| Formula | Symmetry | Method | Result | observed |
|---|---|---|---|---|
| Cs2ZnSn3Se8 | P212121, No. 19 | optB88-vdW | a 7.887 angstrom; lattice constant b 12.600 angstrom; c 18.580 angstrom | a = 7.815, b = 12.653, c = 18.375 Å (293 K, diffraction, on the paper's own axes) |
| CaI2 | P-3m1, No. 164 | MS2 | a 4.522 angstrom; c 7.367 angstrom | a = 4.49 Å (CdI2 type) |